Simulation summary

| Crystal | Space group | Theory | Calculated minimum vertical gap between the valence and conduction bands [eV] | lab value |
|---|---|---|---|---|
| BaCeO3 | Imma | DFT-HSE06 | 4.12 | BaCeO3 (Pnma): band gap = 4.1 eV (optical absorption) |